When NbVAl (Imma) is calculated with MACE-MPA-0 (machine-learned potential), the V/N is 16 A^3/atom. When monoclinic Rb₂ZrClI₃Br₂ (Cm, No. 8) (uniaxially strained by +3% along [001]) is calculated with HSE06, the V/N is 41 A^3/atom. When cubic Rh₂SnPb₃ (Pn3̄m, No. 224) is calculated with MACE-MPA-0 (machine-learned potential), the V/N is 24 A^3/atom. When orthorhombic Ce₂Fe₃CoP₄ (C222, No. 21) is calculated with r2SCAN, the V/N is 15 A^3/atom. We ran BLYP on rhombohedral InAl₄N₂P₃ (R3m, No. 160) and found that its V/N is 18 A^3/atom. We ran PBEsol on orthorhombic PdB (Cmcm, No. 63) and found that its V/N is 10 A^3/atom. When triclinic VTa₂Nb₂ (P1̄, No. 2) is calculated with HISS, the V/N is 17 A^3/atom. When tetragonal Al₄CN₂O (I4̄2m, No. 121) is calculated with HSE06, the V/N is 11 A^3/atom. We ran r²SCAN+D3(BJ) on tetragonal RbNaZn₂P₂ (P4mm, No. 99) and found that its V/N is 22 A^3/atom. We ran MACE-MPA-0 (machine-learned potential) on LiNO2 (Imm2) and found that its V/N is 11 A^3/atom. When trigonal Rh₂CuAl₉ (P3̄m1, No. 164) is calculated with r²SCAN+SOC, the V/N is 14 A^3/atom. When cubic Pd₃Ag (Pm3̄m, No. 221) ((001) biaxial strain, ε = -0.75%) is calculated with MACE-MPA-0 (machine-learned potential), the V/N is 16 A^3/atom. When monoclinic ordered In₃Se₀.₅S₁.₅ (Pm, No. 6) is calculated with PBEsol, the V/N is 24 A^3/atom. We ran r²SCAN+D3(BJ) on rhombohedral In₂Al₃P₄Sb (R3m, No. 160) ((112̄0) biaxial strain, ε = +2%) and found that its V/N is 25 A^3/atom. When orthorhombic AlBNP (Pmc2₁, No. 26) ((100) biaxial strain, ε = -1.5%) is calculated with r2SCAN, the V/N is 11 A^3/atom. We ran r2SCAN on tetragonal Ir₃ZnGa₂ (P4/mmm, No. 123) and found that its V/N is 14 A^3/atom. When tetragonal NbAu₄ (I4/m, No. 87) (uniaxially strained by -1.6% along [001]) is calculated with HSE06, the V/N is 17 A^3/atom. When trigonal Sr₂CaO₃ (P3̄m1, No. 164) is calculated with HSE06, the V/N is 16 A^3/atom. When tetragonal Th₄N₄BrCl₃ (I4mm, No. 107) is calculated with PBEsol, the V/N is 19 A^3/atom. When monoclinic In₂GaAlAs₄ (Cm, No. 8) is calculated with r2SCAN, the V/N is 25 A^3/atom. When BaRu2AsP (I4mm) is calculated with LDA, the V/N is 20 A^3/atom. When orthorhombic Cu₂HgSnSe₂Te₂ (Fmm2, No. 42) (uniaxially strained by +1% along [010]) is calculated with optB88-vdW, the V/N is 29 A^3/atom. We ran AM05 on Cu3Au-type Pt₃Mg and found that its V/N is 15 A^3/atom. Experiment gives Pt3Mg (P4/mmm) a volume of 14.00 Å³/atom (diffraction). We ran PET-OMAD-S (machine-learned potential) on ZrZnAg2 (I-4m2) and found that its V/N is 17 A^3/atom.